First-principles data

1. rock salt TiN (Fm3̄m), +0.5% uniaxial strain along [111]: PET-OMAD-S (machine-learned potential) (remark: without LO-TO splitting) maximum zone-center phonon frequency (no LO-TO splitting) 533 cm⁻¹
2. NaCuNb2O6 (R3): SevenNet-l3i5 (machine-learned potential) C44 31.16 GPa, ν_VRH 0.377, polycrystalline longitudinal elastic wave velocity vl 5.926 km/s, speed of sound (shear waves, polycrystal) 2.631 km/s, θD from the mean sound velocity 386.5 K
3. hexagonal ordered Na₀.₅Li₀.₅S (P6₃/mmc), +2.25% biaxial strain in the (0001) plane: r2SCAN meta-GGA mean atomic volume 20.0 Å^3/atom
4. ZrVS2Se2 (Pm), +2% uniaxial strain along [001]: DFT-LDA electronic density of states near the Fermi level (within about 0.2 eV) 0.598 states/eV per atom, spin polarization near the Fermi level 51.65 %, maximum atom-resolved spin moment 0.843 μB
5. monoclinic Rb₃TaNb₂O₉ (Cm): DFT (PBEsol) theoretical min. direct gap 2.619 eV
6. orthorhombic HfSnS₄ (I2₁2₁2₁): DFT (PBE) electron band mass 0.26 m₀
7. trigonal SnZn₃O₄ (P3m1), at 8 GPa: DFT (PBEsol) mean atomic volume 12.4 Å^3/atom
8. modified spinel Mg₂SiO₄, -0.5% uniaxial strain along [001]: PET-OMAD-S (machine-learned potential) mean atomic volume 9.7 Å^3/atom [lab value: unstrained Mg2SiO4 (Imma): volume = 9.63 Å³/atom (diffraction)]
9. WSe₂, 2D sheet, +1.5% uniaxial strain in its plane, at right angles to a shortest lattice vector: DFT (PBEsol) strain energy per atom 2.473 meV atom⁻¹, 2D uniaxial stress σ (positive in tension) 1.932 N/m
10. tetragonal Cs₂Tl₂BrCl₅ (I4mm), -3.6% uniaxial strain along [100]: HSE06@PBE theoretical energy gap 1.20 eV
11. PbO, 2D sheet, on the lattice of SnO: WC maximum zone-centre vibrational frequency of the computational cell 522.4 cm⁻¹
12. orthorhombic LaTaO₄, -3.6% biaxial strain in the (001) plane, other dimensions held: PBE0@PBE theoretical min. direct gap 6.093 eV